Simulation summary

| formula | symmetry | case | theory | remark | result | measured |
|---|---|---|---|---|---|---|
| chalcopyrite ZnGeAs2 | - | +1% axial strain in the [001] direction | PBE+D3(BJ) | - | theoretical minimum vertical band gap 0.198 eV | unstrained ZnGeAs2 (I-42d): band gap = 1.15 eV |
| Pb2ZrTiO6 | Amm2 | +4.5% biaxial strain in the (001) plane | GGA-PBEsol | - | average volume per atom 14 A^3/atom | - |
| Na9Ga4 | Cmcm, No. 63 | -1.5% (001) biaxial strain | GGA-PBEsol | - | elastic strain energy 1.805 meV atom⁻¹; average in-plane normal stress (+ tensile, − compressive) -0.720 GPa | - |
| Co3Ni3P2As4 | Cm, No. 8 | under biaxial strain of +1.6% in the (010) plane, other dimensions fixed | GGA-PBEsol | doubtful | elastic strain energy 7.124 meV atom⁻¹ | - |
| KBe2BO3F2 | R32 | - | GGA-PBEsol | without LO-TO splitting | top zone-centre optical mode 1298 cm-1 | - |
| Mo3GeSi5 | Cm, No. 8 | - | PET-OMat-S (machine-learned potential) | - | modulus of rigidity (Hill average) 154.8 GPa; VRH Young's modulus 366.6 GPa; Voigt-Reuss-Hill Poisson ratio ν_VRH 0.184; aggregate compressional wave velocity VP 7.742 km s⁻¹; transverse sound velocity vt of the polycrystalline aggregate 4.816 km s⁻¹; Debye temperature from elastic constants 658.0 K | - |
| hcp Y | P63/mmc, No. 194 | - | GGA-PBEsol | without LO-TO splitting | top zone-centre optical mode 154 cm-1 | - |
| Li2MgGeO4 | C2/m, No. 12 | - | GGA-PBEsol | - | average volume per atom 9 A^3/atom | - |
| Ba2NBr | R-3m, No. 166 | - | GGA-PBEsol | - | average volume per atom 29 A^3/atom | - |
| TiN | Fm-3m, No. 225 | in the unit cell of HfN | rSCAN | - | theoretical VBM–CBM gap 0.0 eV | unstrained TiN (rock-salt (B1), Fm-3m): band gap = 0 eV (a metal, no gap) |
| LuYO3 | P3m1, No. 156 | in the unit cell of LaYO3 | MACE-MPA-0+D3(BJ) (machine-learned potential) | without LO-TO splitting | top zone-centre optical mode 458 cm-1 | - |
| Pb3Ti2SnO9 | Cm, No. 8 | under biaxial strain of +1.5% in the (001) plane, other dimensions fixed | GGA-PBE | - | theoretical VBM–CBM gap 2.2 eV | - |
| Bi2Sb2As3Br3 | Cm, No. 8 | -1.2% axial strain in the [010] direction | LDA | - | DOS within ~0.2 eV of EF 0.266 states/eV per atom | - |
| CaAgAs | P63/mmc, No. 194 | - | SevenNet-l3i5 (machine-learned potential) | - | formation energy per atom -0.8 eV/atom | - |
| Ta2CrC2 | R-3m, No. 166 | magnetic moments reversed on every other (0001) plane | LDA | - | DOS within ~0.4 eV of EF 0.588 states/eV per atom; maximum local spin moment 1.293 μ_B | - |
| CoAuTl3 | P3m1, No. 156 | - | MACE-MPA-0 (machine-learned potential) | - | incompressibility 42 GPa | - |
| Ag2Nb3S6Te | Amm2, No. 38 | -1.5% (001) biaxial strain | r²SCAN | - | average volume per atom 19 A^3/atom | - |
| tetragonal La2CoO4 | I4/mmm | +2% uniaxial strain along [100], other dimensions held | GGA-PBE | doubtful | spin polarisation near the Fermi level -70.48 % | - |
| Pt2Pd2GeSi | Cm, No. 8 | -2.4% axial strain in the [010] direction | r²SCAN | - | maximum distance from Pd to its first-shell neighbors 3.201 Å; mean ε_trans 1.047 % | - |
| AlCoPtNi | Pmm2, No. 25 | - | PET-OMat-S (machine-learned potential) | without LO-TO splitting | top zone-centre optical mode 293 cm-1 | - |
| PbCdSTe | P4/mmm | - | rSCAN | - | average volume per atom 28 A^3/atom | - |
| YTlBr4 | Cmmm, No. 65 | - | PET-OMAD-S (machine-learned potential) | - | average volume per atom 38 A^3/atom | - |
| Pb2CoVO6 | C2/m, No. 12 | - | r²SCAN | - | theoretical band gap on the k-point mesh, which may exceed the true gap (0 if below 0.1 eV) 0.53 eV | - |
| Li2NiW2O8 | P-1, No. 2 | +1% (010) biaxial strain | GGA-PBE | - | lattice parameter along the a axis 5.005 Å; lattice parameter b 5.624 Å; c lattice constant 5.943 Å; density 6.762 g/cc; mean nearest-neighbour distance 1.897 Å; shortest W–X distance (X in the first shell) 1.793 Å | Li2NiW2O8 (P-1): a = 4.903, b = 5.597, c = 5.836 Å (powder XRD, on the paper's own axes) |
| Ge13Si3 | Cm, No. 8 | -0.5% axial strain in the [010] direction | GGA-PBE | - | maximum distance from Si to its first-shell neighbors 2.458 Å; mean ε_trans 0.091 % | - |
| CoNi2Si6 | Immm, No. 71 | +1% axial strain in the [010] direction | r²SCAN | - | DOS within ~0.2 eV of EF 0.126 states/eV per atom; elastic strain energy 0.420 meV atom⁻¹; uniaxial tensile stress (negative in compression) 1.246 GPa | - |
| NbTiSi2 | P-6m2, No. 187 | - | PET-MAD-S 1.6 (machine-learned potential) | - | average volume per atom 15 A^3/atom | - |
| BaSrHf2O6 | Fm-3m, No. 225 | - | WC | - | CBM effective mass 0.45 m_0 | - |
| Sn5Ge2Si5 | Pmm2, No. 25 | - | GGA-PBEsol | - | formation energy per atom 0.1 eV/atom | - |
| CdSeO3 | Pnma, No. 62 | applied [010]–[100] shear of +2.25% | GGA-PBEsol | - | mean nearest-neighbour distance 1.843 Å; shortest Se–X distance (X in the first shell) 1.728 Å; maximum distance from Se to its first-shell neighbors 1.743 Å | - |
| Ba2ZrSnO6 | P4/mmm, No. 123 | - | rigid-ion Morse (force field) | without LO-TO splitting | top zone-centre optical mode 846 cm-1 | - |
| L10 PtZn | - | under biaxial strain of +2% in the (001) plane, other dimensions fixed | MS2 | - | theoretical VBM–CBM gap 0.0 eV | - |